{"formula": "Lu2TaNbO8", "sg": "P2", "xc": "MACE-MPA-0+D3(BJ) (machine-learned potential)", "bulk modulus B [GPa]": 153}
{"formula": "WRu2", "sg": "P-3m1", "xc": "DFT-r2SCAN", "bulk modulus B [GPa]": 308}
{"formula": "Cu2GaAlO4", "sg": "P-3m1", "xc": "DFT-PBEsol", "bulk modulus B [GPa]": 174}
{"formula": "Fe3Al", "sg": "Fm-3m", "xc": "DFT-PBE", "bulk modulus B [GPa]": 171, "experimental value": "bulk modulus 147 GPa (sound velocities)"}
{"formula": "Ca3GeN", "sg": "Pm-3m", "xc": "DFT-PBE", "bulk modulus B [GPa]": 56}
{"formula": "ErNbC2", "sg": "R-3m", "xc": "PET-OMat-S (machine-learned potential)", "bulk modulus B [GPa]": 202}
{"formula": "ZnTe", "sg": "F-43m", "xc": "PET-OMAD-S+D3(BJ) (machine-learned potential)", "bulk modulus B [GPa]": 54, "experimental value": "bulk modulus 51 GPa (cubic ZnS type, mean cation polyhedral modulus, equals crystal's by symmetry)"}
{"formula": "GaAlCO", "sg": "P3m1", "xc": "DFT-PBEsol", "bulk modulus B [GPa]": 127}
{"formula": "willemite-II Si3N4", "sg": "I-43d", "xc": "MACE-MPA-0 (machine-learned potential)", "bulk modulus B [GPa]": 259, "experimental value": "Si3N4 (P63/m): bulk modulus 270 GPa (equation of state)"}
{"formula": "MgZn5O6", "sg": "R3", "xc": "SevenNet-l3i5+D3(BJ) (machine-learned potential)", "bulk modulus B [GPa]": 133}
{"formula": "TiWRu2", "sg": "P4/mmm", "xc": "DFT-PBEsol", "bulk modulus B [GPa]": 280}
{"formula": "MoOs2Al", "sg": "Fm-3m", "xc": "DFT-PBE", "bulk modulus B [GPa]": 282}
{"formula": "wurtzite CdTe", "sg": "P63mc", "xc": "DFT-PBE", "bulk modulus B [GPa]": 39, "experimental value": "CdTe (4-coordinated): bulk modulus 42 GPa"}
{"formula": "CdI2-type MgCl2", "xc": "PBEsol+D3", "bulk modulus B [GPa]": 26}
{"formula": "BaZrO3", "sg": "Pm-3m", "case": "constrained to the BaMoO3 lattice", "xc": "CHGNet 0.3.0 (machine-learned potential)", "bulk modulus B [GPa]": 223}
{"formula": "BaTiO2S", "sg": "P4/mmm", "xc": "PBE+U", "bulk modulus B [GPa]": 111}
{"formula": "2H delafossite CuInO2", "xc": "DFT-r2SCAN", "bulk modulus B [GPa]": 140}
{"formula": "KScN2I2", "sg": "P4/mbm", "xc": "PET-OMat-S (machine-learned potential)", "bulk modulus B [GPa]": 26}
{"formula": "TiNbCrN3", "sg": "P-3m1", "case": "P-3m1 ordering, 33% unlike pairs", "xc": "PET-OMat-S (machine-learned potential)", "bulk modulus B [GPa]": 257}
{"formula": "InBPSb", "sg": "R3m", "case": "at 3 GPa", "xc": "DFT-r2SCAN", "bulk modulus B [GPa]": 90}
{"formula": "In4N3P", "sg": "P-43m", "xc": "PET-OMAD-S (machine-learned potential)", "bulk modulus B [GPa]": 107}
{"formula": "Ga2SeS", "sg": "P-3m1", "xc": "r2SCAN+rVV10", "bulk modulus B [GPa]": 34}
{"formula": "Ga7As6Sb", "sg": "I-4m2", "xc": "GFN1-xTB (tight binding)", "bulk modulus B [GPa]": 56}
{"formula": "Ga2InN3", "sg": "Immm", "case": "constrained to the Sc2InN3 lattice", "xc": "DFT-PBE", "bulk modulus B [GPa]": 106}
{"formula": "YSc2AlN4", "sg": "I4/mmm", "xc": "DFT-PBEsol", "bulk modulus B [GPa]": 201}
{"formula": "NbSSe", "sg": "P6_3mc", "case": "constrained to the MoSSe lattice", "xc": "PBE+D3(BJ)", "bulk modulus B [GPa]": 69}
{"formula": "ZnO", "sg": "F-43m", "xc": "MACE-MPA-0+D3(BJ) (machine-learned potential)", "bulk modulus B [GPa]": 138, "experimental value": "ZnO (P63mc): bulk modulus 139.9 GPa (ultrasonics)"}
{"formula": "Ti2W5", "sg": "Fmmm", "xc": "EAM (force field)", "bulk modulus B [GPa]": 221}
{"formula": "Zr5C3Si2", "sg": "R-3m", "xc": "PET-OMat-S (machine-learned potential)", "bulk modulus B [GPa]": 154}
{"formula": "face-centered cubic Sc", "xc": "DFT-PBEsol", "bulk modulus B [GPa]": 54, "experimental value": "Sc (hcp, P63/mmc): bulk modulus 54.6 GPa"}
{"formula": "TiAl3", "sg": "Pmm2", "xc": "MACE-MPA-0 (machine-learned potential)", "bulk modulus B [GPa]": 94, "experimental value": "TiAl3 (I4/mmm): bulk modulus 97 GPa (ultrasonic pulse echo)"}
{"formula": "InGa3Se3S", "sg": "P3m1", "xc": "SevenNet-l3i5+D3(BJ) (machine-learned potential)", "bulk modulus B [GPa]": 31}